Computed values

Crystal, Space group, System, Functional, Remark, Result, experimental value
baddeleyite (zirconium oxide), -, -, HSE06, -, computed band gap Eg 5.30 eV, band gap = 5.5 eV
rock-salt LiBr, Fm-3m, -, vdW-DF-cx, -, heat of formation -1.59 eV per atom, "formation enthalpy = -350.2 kJ/mol, or -1.815 eV/atom (298 K, thermochemical tables)"
corundum-type Mg4Ta2O9, P-3c1, -, r2SCAN+D4, without LO-TO splitting, highest-frequency Γ mode without LO–TO splitting 822 cm^-1, "highest zone-centre phonon = 823 cm⁻¹ (powder, 84 K, Raman scattering)"
Cu2Mg, Fd-3m, -, r2SCAN, -, unit-cell edge length a 6.975 Å, a = 7.03 Å (C15 (Cu2Mg type))
iron(II) aluminate spinel, -, -, HSE06, -, computed smallest direct gap 3.72 eV, -
rock-salt barium monoselenide, -, -, r2SCAN+D4, -, highest vibrational frequency at Γ including longitudinal-transverse optical splitting 173 cm^-1; zone-center LO phonon frequency 173 cm^-1, zone-centre LO phonon = 156 cm⁻¹
perovskite rubidium manganese trifluoride, -, r2SCAN-D4 optimized structure, HSE06, "on the structure from r²SCAN+D4, of the electrons alone, at long wavelengths", index of refraction 1.51; birefringence 0.000, "refractive index = 1.483 (powder, at 589 nm, grain immersion)"
Os4CeP12, Im-3, -, revTPSS, -, spin moment per Ce atom 0.00 μ_B, -
L21 GaVNi2, -, -, HSE06, -, unit-cell edge length a 5.830 Å, a = 5.806 Å (diffraction)
CaFe4Sb12, Im-3, -, rVV10, -, longitudinal sound speed cl 4.40 km s⁻¹; transverse elastic wave velocity 2.53 km s⁻¹; θ_Debye 289 K, -
full-Heusler InTiNi2, -, -, "MACE-MPA-0 (a learned potential that was trained on PBE), at its own relaxed structure and not DFT's", -, heat of formation -0.34 eV per atom, "formation enthalpy = -114 kJ/mol, or -0.295 eV per atom (by high-temperature direct reaction calorimetry)"
Au2V, Cmcm, -, BEEF-vdW, in its own antiferromagnetic order, magnetic moment per atom 0.00 μB/atom, -